GW (G0W0 from r²SCAN) gives zircon-type ScVO4 in I41/amd (start: r²SCAN) a calculated bandgap of 4.69 eV. In the lab, ScVO4 (I41/amd) shows an optical gap of 3.49 eV (77 K, lowest band of the luminescence excitation spectrum).
HSE06 hybrid DFT gives ilmenite CdTiO₃ a calculated bandgap of 4.69 eV. When CdTiO3 (R-3) is measured, the band gap is 4.03 eV (film, 174.85 nm, UV-Vis transmission).
G0W0 with spin-orbit coupling gives LiSb₃O₄Br₂ in P1 a calculated bandgap of 3.84 eV.
DFT (PBE) predicts that CaYTc4 in F-43m has a calculated bandgap of 0.00 eV.
HSE06 hybrid DFT gives NaCa₂Sb in R3̄m a calculated bandgap of 0.00 eV.
HSE06 hybrid DFT gives KInWO₄ in C2/m a calculated bandgap of 3.60 eV.
HSE06 hybrid DFT predicts that Bi₂WO₆ in Aea2 has a calculated bandgap of 3.31 eV.
r²SCANh predicts that LiHCl₂ in Pmn2₁ has a calculated bandgap of 7.49 eV.
HSE06 hybrid DFT predicts that Zr₂RhIrBi₂ in P4̄m2 has a calculated bandgap of 1.38 eV.
HSE06 hybrid DFT predicts that ThSn₂O₆ in P3̄1m has a calculated bandgap of 5.01 eV.
HSE06 hybrid DFT gives Cs₂AlH₅ in I4mm a calculated bandgap of 2.89 eV.
r2SCAN meta-GGA predicts that LiTl₂GaF₆ in R3̄m has a calculated bandgap of 5.27 eV.